DFT results

With GFN1-xTB (tight binding), we obtain for hcp Pd [P6_3/mmc] (applied [1-100]–[0001] shear of +6.75%) a lowest zone-center optical phonon frequency (negative if imaginary) of 53.02 cm-1.
Calculations on orthorhombic ordered Sc0.5Al0.25In0.25N [Pmm2] with PET-OMat-S+D3(BJ) (machine-learned potential) yield a lowest zone-center optical phonon frequency (negative if imaginary) of -113.9 cm-1.
Calculations on a 2D sheet of SnSSe with DFT-PBE yield a lowest zone-center optical phonon frequency (negative if imaginary) of -99.39 cm-1.
Calculations on tetragonal K2Ca2AsBi [P4mm] with MACE-MPA-0 (machine-learned potential) yield a lowest zone-center optical phonon frequency (negative if imaginary) of 57.87 cm-1.
Calculations on trigonal Cu3MgO4 [P3m1] with MACE-MPA-0 (machine-learned potential) yield a lowest zone-center optical phonon frequency (negative if imaginary) of 28.62 cm-1.
Calculations on cubic InMg2Mn [Fm-3m] with DFT-PBE yield a lowest zone-center optical phonon frequency (negative if imaginary) of 99.32 cm-1.
Calculations on a sheet of GeSe2 with DFT (r2SCAN) yield a lowest zone-center optical phonon frequency (negative if imaginary) of 103.8 cm-1.
Calculations on tetragonal AgO [P4_2/mmc] (biaxially strained by -0.8% in the (001) plane) with PET-OMAD-S (machine-learned potential) yield a lowest zone-center optical phonon frequency (negative if imaginary) of 112.5 cm-1.
With PBE+D3, we obtain for tetragonal AgI [P4/nmm] (biaxially strained by +1.5% in the (001) plane) a lowest zone-center optical phonon frequency (negative if imaginary) of -27.14 cm-1.
With MACE-MPA-0 (machine-learned potential), we obtain for orthorhombic ordered PbZr0.5Hf0.5O3 [Pmm2] a lowest zone-center optical phonon frequency (negative if imaginary) of -58.05 cm-1.
With DFT-PBE, we obtain for orthorhombic ordered Mo0.5W0.5 [Cmmm] a lowest zone-center optical phonon frequency (negative if imaginary) of 138.3 cm-1.
Calculations on orthorhombic AlScO3 [Imma] with MACE-MPA-0 (machine-learned potential) yield a lowest zone-center optical phonon frequency (negative if imaginary) of -67.28 cm-1.
With DFT-PBEsol, we obtain for cubic ordered InP0.25As0.75 [P-43m] (uniaxial ε_[111] = +1.6%, ε⊥ = 0) a lowest zone-center optical phonon frequency (negative if imaginary) of 51.68 cm-1.
Calculations on cassiterite (SnO2) with DFT-PBE yield a lowest zone-center optical phonon frequency (negative if imaginary) of 109.3 cm-1.
Calculations on Li4Zn2SiGeO8 [Pm] with MACE-MPA-0 (machine-learned potential) yield a lowest zone-center optical phonon frequency (negative if imaginary) of 100.6 cm-1.
With MACE-MPA-0+D3(BJ) (machine-learned potential), we obtain for tetragonal Hf2LaKO6 [I-42m] (-1.5% [001] uniaxial strain) a lowest zone-center optical phonon frequency (negative if imaginary) of -108.0 cm-1.
Calculations on hexagonal diamond Si [P6_3/mmc] (biaxially strained by -2.25% in the (0001) plane) with DFT (r2SCAN) yield a lowest zone-center optical phonon frequency (negative if imaginary) of 105.7 cm-1.
Calculations on cristobalite-type BPO4 [I-4] with DFT-PBEsol yield a lowest zone-center optical phonon frequency (negative if imaginary) of 222.9 cm-1, a one-third of the trace of the high-frequency dielectric tensor of 2.634, a n∞ (orientational average) of 1.623 and a Δn (ne − no) of 0.006. When BPO4 (I-4) is measured, the electronic permittivity is 2.7 (tetragonal I-4, single crystal, in the basal plane, 300 K, FTIR reflectivity), the refractive index is 1.597 (high-cristobalite type, at 589 nm, mean index) and the size of the birefringence is 0.0056 (at 589 nm).
Calculations on rhombohedral TiCdPAs [R3m] ((0001)-plane biaxial strain: +2%, cell clamped out of plane) with DFT-PBEsol yield a lowest zone-center optical phonon frequency (negative if imaginary) of 52.33 cm-1.
Calculations on rhombohedral Li3SbTe3S [R3m] with DFT-PBEsol yield a lowest zone-center optical phonon frequency (negative if imaginary) of 25.58 cm-1.
Calculations on tetragonal ordered GaP0.5Sb0.5 [P-4m2] (constrained to the Ga2AsSb lattice) with optB88-vdW yield a lowest zone-center optical phonon frequency (negative if imaginary) of 73.56 cm-1.
With RPBE, we obtain for rhombohedral TiBaO3 [R3m] (-1.5% [0001] uniaxial strain) a lowest zone-center optical phonon frequency (negative if imaginary) of 137.5 cm-1, a one-third of the trace of the high-frequency dielectric tensor of 5.289, a n∞ (orientational average) of 2.300 and a Δn (ne − no) of -0.172. In experiments on TiBaO3 (phase not stated), the size of the birefringence is 0.056 (single crystal, at 546 nm, flux-grown, ferroelectric phase). In experiments on unstrained TiBaO3 (P4mm), the electronic permittivity is 5.8 (from n squared) and the refractive index is 2.4 (average).
With DFT-PBE, we obtain for half-Heusler BiPdY (+1% [110] uniaxial strain) a lowest zone-center optical phonon frequency (negative if imaginary) of 119.2 cm-1.
With MACE-MPA-0 (machine-learned potential), we obtain for cubic InPdSc2 [F-43m] a lowest zone-center optical phonon frequency (negative if imaginary) of 107.5 cm-1.
With WC, we obtain for orthorhombic ordered Ge0.375Si0.625 [Amm2] a lowest zone-center optical phonon frequency (negative if imaginary) of 73.58 cm-1.
Calculations on Al2SeS [R3m] with PET-OMAD-S+D3(BJ) (machine-learned potential) yield a lowest zone-center optical phonon frequency (negative if imaginary) of 70.54 cm-1.
Calculations on orthorhombic AgLi2Sb [Cmcm] with MACE-MPA-0 (machine-learned potential) yield a lowest zone-center optical phonon frequency (negative if imaginary) of 35.13 cm-1.
With DFT-PBE, we obtain for rhombohedral RbO3Cl [R3m] a lowest zone-center optical phonon frequency (negative if imaginary) of 71.60 cm-1, a one-third of the trace of the high-frequency dielectric tensor of 2.297, a n∞ (orientational average) of 1.516 and a Δn (ne − no) of -0.119. Experimentally, RbO3Cl (R3m) has a refractive index of 1.572 (at 589 nm, in the basal plane).
Calculations on rhombohedral Be2RbBO3F2 [R32] with DFT-PBE yield a lowest zone-center optical phonon frequency (negative if imaginary) of 72.42 cm-1, a one-third of the trace of the high-frequency dielectric tensor of 2.187, a n∞ (orientational average) of 1.479 and a Δn (ne − no) of -0.081. In experiments on it, the size of the birefringence is 0.078 (at 400 nm).
Calculations on wurtzite GaN [P63mc] (+1% uniaxial strain along [11-20]) with vdW-DF-cx yield a lowest zone-center optical phonon frequency (negative if imaginary) of 137.8 cm-1.
With MACE-MPA-0 (machine-learned potential), we obtain for monoclinic W2InCuO8 [P2] a lowest zone-center optical phonon frequency (negative if imaginary) of 81.73 cm-1.
With DFT-PBE, we obtain for HfH2 [I4/mmm] (on the lattice of TiH2) a lowest zone-center optical phonon frequency (negative if imaginary) of 1385 cm-1.